Calculated properties

Crystal	Symmetry	System	measured	Method	Theoretical energy band gap [eV]
BaCuGe₃	-	slab model of the (100) surface, slab thickness of about 9 Å, surface indexed in the ordered cell	-	DFT (LDA)	0.00
TaPt₂S₂Se₄	Cm	-	-	HSE06+D3(BJ)	0.00
La2PbI2	P-3m1	-	-	HSE06+D3(BJ)	0.48
Pd₄Cu₅	I4/mmm	-	-	DFT-r2SCAN	0.00
ScNbP	Pnma	(010) surface plane, film thickness 10.6 Å	-	DFT-r2SCAN	0.00
CsRbY₂Se₄	P-6m2	(11-20) surface plane, film thickness 8.4 Å	-	DFT-r2SCAN	2.56
CuSe₂Cl	P2₁/c	2D sheet, 5-layer-thick film	bulk CuSe2Cl (P21/c): band gap = 1.45 eV	rVV10	0.50
Cs2ThBr6	Fm-3m	-	-	DFT-HSE06	5.48